First-principles data

With DFT (PBEsol), we obtain for tetragonal ScSbS (P4/nmm, #129) a mean density of states in a window of roughly ±0.2 eV centred on E$_{F}$ of 0.370 states/eV per atom, a modulus of rigidity (Hill average) of 45.77 GPa, a modulus of elasticity (Hill average) of 111.8 GPa, a second-order elastic constant C$_{11}$ of 164.7 GPa, a second-order elastic constant C$_{12}$ of 48.64 GPa and a second-order elastic constant C$_{13}$ of 18.81 GPa.
With DFT (r2SCAN), we obtain for orthorhombic Pb$_{2}$SnSSe$_{2}$ (Imm2, #44) a unit-cell parameter a of 4.276 angstrom, a unit-cell edge length b of 6.060 angstrom, a c of 12.96 angstrom, a mass density of 7.152 g/cm³ and a mean nearest-neighbor separation of 2.929 angstrom.
Calculations on tetragonal Cr$_{4}$In (I4/m, #87) with RPA@r²SCAN yield a ΔE$_{f}$ of 0.2 eV atom⁻¹.
With hybrid DFT (HSE06), we obtain for tetragonal SrCuPb (I4$_{1}$md, #109) (on the lattice of SrCuGe) (remark: without LO-TO splitting) an ω$_{max}$(Γ) of 244 cm^-1.
Calculations on hexagonal LaScO$_{3}$ (lanthanum scandate) (P$\bar{6}$m2, #187) with PET-MAD-S 1.6 (machine-learned potential) yield a minimum optical phonon frequency ω$_{min}$ at the Γ point (imaginary modes negative) of 114.5 cm^-1, a mean κ$_{lat}$ (T = 300 K) of 11.33 W/(m K), a phonon thermal conductivity perpendicular to the c-axis at room temperature of 9.638 W/(m K), a lattice contribution to the c-axis thermal conductivity at room temperature of 14.70 W/(m K) and an orientation-averaged phonon thermal conductivity at room temperature for isotopically pure material of 11.33 W/(m K).
Calculations on trigonal ordered Cd$_{0.75}$Hg$_{0.25}$S$_{0.75}$Te$_{0.25}$ (P3m1, #156) with HISS yield a volume per atom of 27 Å3/atom.
With DFT (PBEsol), we obtain for trigonal ordered MgS$_{0.5}$Te$_{0.5}$ (P3m1, #156) (at 2 GPa) (remark: without LO-TO splitting) an ω$_{max}$(Γ) of 364 cm^-1.
Calculations on orthorhombic SrMgGaAl$_{2}$ (Imm2, #44) with DFT (PBEsol) yield a polycrystalline longitudinal sound velocity of 5.513 km s⁻¹, a S-wave velocity of the polycrystalline material of 3.401 km s⁻¹ and an elastic-constant Debye temperature T$_{D}$ of 396.5 K.
With hybrid DFT (HSE06), we obtain for tetragonal YGa$_{3}$N$_{4}$ (I$\bar{4}$2m, #121) (on the lattice of InGa3N4) a calculated E$_{gap}$ of 3.2 eV.
With r²SCAN+D3(BJ), we obtain for WSSe (P-6m2) (+3.6% shear strain between [1-100] and [0001]) (remark: without LO-TO splitting) an ω$_{max}$(Γ) of 431 cm^-1. Measurements on WSSe (Janus 2H-type monolayer, P3m1) find a highest zone-centre phonon of 420 cm⁻¹ (monolayer, 298 K, Raman).
Calculations on V5Mo (P-3m1) (-1.2% biaxial strain in the (0001) plane) with DFT (PBEsol) yield a volume per atom of 13 Å3/atom.
With GW (G0W0 from PBE), we obtain for monoclinic CsBeAs (C2/m, #12) a calculated direct band gap of 2.590 eV.
With hybrid DFT (HSE06), we obtain for cubic MgAgPdZn (F$\bar{4}$3m, #216) a calculated E$_{gap}$ of 0.0 eV.
Calculations on tetragonal BaPbSe$_{2}$ (P4/mmm, #123) with DFT (r2SCAN) yield a mass density of 6.296 g/cm³, a mean nearest-neighbor separation of 3.204 angstrom, a unit-cell parameter a of 4.548 angstrom, a c of 6.408 angstrom and a ⟨d⟩ from the Ba site to its 6 NNs of 3.212 angstrom.
Calculations on LaAg2GeSi (I4mm) (+1.2% biaxial strain in the (001) plane) with r²SCAN-L yield a mean density of states in a window of roughly ±0.2 eV centred on E$_{F}$ of 0.274 states/eV per atom, an E$_{strain}$ of 2.798 meV atom⁻¹ and a mean in-plane normal stress in the tension-positive convention of 1.556 GPa.
Calculations on monoclinic ordered Cd$_{2}$Sn$_{0.5}$Ge$_{0.5}$O$_{4}$ (C2/m, #12) (+0.5% biaxial strain in the (010) plane) with hybrid DFT (HSE06) yield a unit-cell parameter a of 11.29 angstrom, a unit-cell edge length b of 6.325 angstrom, a c of 6.298 angstrom, a mass density of 6.821 g/cm³, a mean nearest-neighbor separation of 2.024 angstrom and a minimum first-shell coordination distance d$_{min}$ of Ge of 1.859 angstrom.
With r²SCAN+rVV10, we obtain for BP (P-6m2) (-3% uniaxial strain along [1-100]) a calculated direct band gap of 0.911 eV. As measured, BP (F-43m) has a smallest direct gap of 4.25 eV (film, photo- and electroreflectance).
Calculations on HgSc2Se4 (P-42m) with DFT (LDA) yield a second-order elastic constant C$_{13}$ of 25.19 GPa, a second-order elastic constant C$_{33}$ of 38.64 GPa, a second-order elastic constant C$_{44}$ of 10.25 GPa, a Hill-averaged Poisson ratio of 0.369, a polycrystalline longitudinal sound velocity of 2.792 km s⁻¹ and a S-wave velocity of the polycrystalline material of 1.271 km s⁻¹.
Calculations on Mo4Pt3Ag (Cmm2) with DFT (r2SCAN) yield a unit-cell parameter a of 5.474 angstrom, a unit-cell edge length b of 9.008 angstrom, a c of 4.975 angstrom, a mass density of 14.58 g/cm³ and a mean nearest-neighbor separation of 2.734 angstrom.
With hybrid DFT (HSE06), we obtain for tetragonal Fe$_{5}$Ni (P4/mmm, #123) (+1.5% uniaxial strain along [001]) (remark: not the ground state) a calculated E$_{gap}$ of 0.0 eV.
Calculations on LiCdSeI (R3m) with DFT (r2SCAN) yield a direction-averaged hole mass m$_{h}$ (harmonic mean) of 0.375 m0.
Calculations on Mg3Sc6HfTi2 (Cmmm) with PET-MAD-S 1.6 (machine-learned potential) yield a volume per atom of 23 Å3/atom.
Calculations on cubic NbCoNiAl (F$\bar{4}$3m, #216) (+2% uniaxial strain along [111], other dimensions held) with hybrid DFT (HSE06) yield a mean density of states in a window of roughly ±0.2 eV centred on E$_{F}$ of 0.398 states/eV per atom, a spin polarisation of the electronic states near the Fermi level of -5.47 % and a maximum local spin moment of 1.826 μ_B.
With GW (G0W0 from HSE06), we obtain for trigonal NaLiTiF$_{6}$ (P312, #149) a calculated E$_{gap}$ of 10.0 eV.